Simulation summary

According to PBE, TiIr3O8 (space group Cmmm) (+1% uniaxial strain along [001]) has a DOS near EF (about ±0.4 eV) of 0.414 states/eV per atom, a ΔE vs. the undeformed cell of 1.217 meV atom⁻¹ and a uniaxial normal stress (compression negative) of 3.595 GPa.

According to PBE+SOC, IrInAs (space group F-43m) has a DOS near EF (about ±0.2 eV) of 0.521 states/eV per atom and a ⟨vF⟩ of 5.278 10⁵ m/s.

According to rev-vdW-DF2, trigonal Se (space group P3221) has a ΔE relative to P21/c of -64.22 meV atom⁻¹.

At the SevenNet-0 (machine-learned potential) level, InAl5 (space group C2/m) (remark: doubtful: it relaxed to a cell whose proportions differ from the given one's by over 8%) shows a lowest ω_opt(Γ) (< 0 if imaginary) of 44.04 cm⁻¹.

According to PET-MAD-S 1.6 (machine-learned potential), MgBeSe2 (space group R-3m) has a formation energy of -0.85 eV atom⁻¹.

At the PBEsol level, Pb8Sb4OH2 (space group I4/mmm) shows a DOS near EF (about ±0.4 eV) of 0.288 states/eV per atom.

According to HSE06@PBE, KAg2PS4 (space group I-42m) has a calculated VBM–CBM gap of 2.35 eV. In experiments on it, the optical gap is 2.92 eV (at an unstated temperature, from a Tauc plot).

According to PBEsol, Y3CF5 (space group P-62m) (remark: doubtful) has a hole effective mass mh* harmonically averaged over directions of 0.570 m0.